GGA-PBEsol predicts that barium lead hafnium oxide (BaPbHf₂O₆) (space group P4/mmm) (ε_biax = -3% in the (001) plane) has a calculated band gap of 3.32 eV.
SevenNet-0 (machine-learned potential) predicts that indium copper oxide (InCuO) (space group Cmme) (under an applied pressure of 15 GPa) (remark: doubtful: it relaxed to a cell whose proportions differ from the given one's by over 8%) has an average volume per atom of 13.2 A^3/atom.
SevenNet-l3i5+D3(BJ) (machine-learned potential) gives CdZn4S5 (space group P3m1) (-1% biaxial strain in the (0001) plane) an average volume per atom of 20.3 A^3/atom.
EAM (force field) gives CsCl-type nickel monoaluminide (under uniaxial strain of +3.6% in the [001] direction) an average volume per atom of 11.4 A^3/atom. In experiments on unstrained NiAl (Pm-3m), the volume is 11.96 Å³/atom (diffraction).
r2SCAN+D3(BJ) predicts that WMoS2Se2 (space group P-6m2) (+1% uniaxial strain along [1-100]) has an average strain perpendicular to the loading direction of -0.185 %.
GGA-PBEsol predicts that indium silver oxide (InAgO) (space group P4̄2m) has a DOS within ~0.4 eV of EF of 0.214 states/eV per atom.
r²SCAN predicts that ordered Ga₁.₅Al₀.₅O₃ (space group R3) (ε_biax = -0.8% in the (0001) plane) has a hole effective mass (harmonic mean over directions) of 1.414 mₑ, a strain energy of 1.812 meV/atom and a mean in-plane stress (negative in compression) of -4.105 GPa.
PET-OMAD-S+D3(BJ) (machine-learned potential) gives ordered AlP₀.₅As₀.₅ (space group R3m) a C44 of 33.53 GPa.
GGA-PBEsol predicts that ordered W₀.₅Mo₀.₅Se₂ (space group Pmma) (+3% biaxial (100) strain at constant perpendicular cell length) has a calculated band gap of 0.73 eV. In experiments on W0.5Mo0.5Se2 (monolayer, P63/mmc), the optical gap is 1.65 eV (monolayer, 12 K, photoluminescence).
GFN1-xTB (tight binding) predicts that c-boron nitride (ε_biax = +3% in the (111) plane) has a strain energy of 32.12 meV/atom and a mean in-plane stress (negative in compression) of 27.37 GPa.
GGA-PBEsol predicts that CdBe5Se6 (space group P3m1) has a lowest optical phonon frequency at Γ (imaginary shown as negative) of 33.41 cm^-1, an average high-frequency dielectric constant of 6.479 and a long-wavelength index of refraction (isotropic average) of 2.545.
PBE+U gives CsCrSe₂O₆ (space group P6₃mc) an a of 5.533 angstrom and a c-axis lattice parameter of 13.95 angstrom.
vdW-DF-cx predicts that lead tin niobium oxide (Pb₂SnNb₃O₉) (space group P3̄m1) has a DOS within ~0.4 eV of EF of 0.352 states/eV per atom.
LDA predicts that Sn2HfGeSi2N8 (space group Pm) (-0.8% biaxial strain in the (001) plane) has a strain energy of 1.257 meV/atom and a mean in-plane stress (negative in compression) of -1.891 GPa.
HSE gives ZrSn3S8 (space group R-3m) a calculated band gap of 1.50 eV.
SCAN gives indium gallium aluminum phosphide (InGaAlP₃) (space group P3m1) a calculated band gap of 1.36 eV.
HSE06@PBE predicts that zinc-blende cadmium sulphide (space group F4̄3m) (ε_biax = -3% in the (111) plane) has a calculated minimum direct band gap of 1.860 eV. Experimentally, unstrained CdS (cubic, F-43m) has a band gap of 2.41 eV.
PET-OMat-S+D3(BJ) (machine-learned potential) predicts that In5P4As (space group Imm2) has a lowest optical phonon frequency at Γ (imaginary shown as negative) of 47.39 cm^-1.
GGA-PBE gives cubic PbTiO3 (space group Pm-3m) (started as Pmmm) an enthalpy of formation of -2.27 eV per atom. When PbTiO3 (macedonite, P4mm) is measured, the formation enthalpy is -1198.7 kJ/mol (298.15 K).
MACE-MPA-0 (machine-learned potential) gives alpha-manganese(II) telluride (under uniaxial strain of +1% in the [11̄00] direction) a strain energy of 0.331 meV/atom and a uniaxial normal stress (compression negative) of 0.443 GPa.
GGA-PBEsol gives a sheet of GeSb2SeTe3 (remark: without LO-TO splitting) a highest optical phonon frequency at Γ of 187 cm^-1.
r²SCAN predicts that strontium hafnium titanium oxide (Sr₃HfTi₂O₉) (space group Cmmm) has a calculated minimum direct band gap of 2.925 eV.
PBE+rVV10L gives HfSi₅C₆ (space group P3m1) a hole effective mass (harmonic mean over directions) of 0.807 mₑ.
vdW-DF2 gives ordered Hf₁.₅Ti₁.₅Al₃C₅ (space group P3m1) (under an applied pressure of 10 GPa) a DOS within ~0.4 eV of EF of 0.115 states/eV per atom.
LDA gives ZnSnO₃ (zinc metastannate) (space group C2/m) (under uniaxial strain of -3% in the [001] direction) an a of 12.86 angstrom, a unit-cell edge length b of 3.221 angstrom, a c-axis lattice parameter of 5.805 angstrom, a ρ_calc of 6.570 g cm⁻³, a nearest-neighbor distance averaged over all atoms of 1.938 angstrom and a shortest Zn–X distance (X in the first shell) of 1.893 angstrom.
CHGNet 0.3.0+D3(BJ) (machine-learned potential) gives ZrPtS₂Se₂ (space group C2/m) (ε_biax = +1% in the (100) plane) an average volume per atom of 20.4 A^3/atom.
PBE+U gives V₃SbF₁₂ (space group Im3̄m) an average volume per atom of 16.8 A^3/atom.
HSE06@PBE gives perovskite potassium trifluorozincate (under uniaxial strain of +2% in the [001] direction) a calculated band gap of 6.20 eV.
PBE+rVV10L predicts that a sheet of Bi2Te2Se has an electron affinity χ of 4.58 eV.
r²SCAN gives ordered PbZr₀.₅Ti₀.₅O₃ (space group R3m) an average volume per atom of 13.5 A^3/atom.
rSCAN gives Li7AgO4 (space group P-43m) a conduction-band effective mass of 0.56 mₑ.
GGA-PBEsol gives InPN₂ (space group P3m1) (cell parameters taken from InBN₂) a DOS within ~0.2 eV of EF of 0.439 states/eV per atom and a ⟨vF⟩ of 3.273 10⁵ m/s.